Simulation summary

We ran PBEsol on β-cristobalite-type germanium oxide in I4̄2d, tetragonal (remark: doubtful: two programs disagree under PBEsol) and found that its volume is 16.1 Å³/atom. As measured, GeO2 (P42/mnm) has a volume of 9.21 Å³/atom (diffraction). We ran MACE-MPA-0 (machine-learned potential) on orthorhombic ordered MnP₀.₅As₀.₅ in Pmn2₁, orthorhombic and found that its volume is 12.9 Å³/atom. We ran PET-MAD-S 1.6 (machine-learned potential) on La2Sb in I4/mmm and found that its volume is 32.8 Å³/atom. Measurements on it find a volume of 32.32 Å³/atom (diffraction). We ran MACE-MPA-0+D3(BJ) (machine-learned potential) on tetragonal VBi₂SbO₈ in I4̄, tetragonal and found that its volume is 13.4 Å³/atom. We ran BEEF-vdW on TiNbAl3Pt3 in Pmm2 and found that its volume is 15.8 Å³/atom. When Zr4Ir4Fe3Co in P2/m is calculated with MACE-MPA-0 (machine-learned potential), the volume is 15.8 Å³/atom. When tetragonal CrW₄V₅ in P4/mmm, tetragonal is calculated with PET-OMat-S (machine-learned potential), the volume is 14.2 Å³/atom. We ran PBEsol on orthorhombic Cd₈S₂O₃SeTe₂ in Pmm2, orthorhombic and found that its volume is 23.4 Å³/atom. We ran PBEsol on LaInAl in P-6m2 and found that its volume is 25.2 Å³/atom. When PbZrSe3 in Pnma is calculated with SevenNet-l3i5 (machine-learned potential), the volume is 28.3 Å³/atom. When Sc2Se3 in R-3c is calculated with PBEsol, the volume is 23.5 Å³/atom. When Sr2CaIn4O9 in R32 is calculated with PBEsol, the volume is 14.4 Å³/atom. We ran PBEsol on tetragonal Si₂Ge in P4₃2₁2, tetragonal and found that its volume is 18.7 Å³/atom. We ran MACE-MPA-0 (machine-learned potential) on cubic Cu₃MnTe₄ in P4̄3m, cubic and found that its volume is 26.6 Å³/atom. When monoclinic BaLi₄Sb₂ in C2/m, monoclinic is calculated with PET-OMAD-S+D3(BJ) (machine-learned potential), the volume is 22.3 Å³/atom. When orthorhombic AgRbO₂ in Cmcm, orthorhombic is calculated with optPBE-vdW, the volume is 21.6 Å³/atom.